MoSi2-type Al2Os
functional: DFT-PBE
V/N: 14.1 Å³ per atom

AsSeI in P21/c
functional: B3LYP
remark: it relaxed far from the starting structure
V/N: 50.8 Å³ per atom
experiment: volume 30.09 Å³/atom (diffraction)

FeSi-type osmium monosilicide in No. 198
functional: SCAN
V/N: 13.2 Å³ per atom
experiment: volume 13.22 Å³/atom (diffraction)

W2BiEuO9 in No. 62
functional: r2SCAN0
V/N: 13.9 Å³ per atom
experiment: volume 13.99 Å³/atom (293 K, diffraction)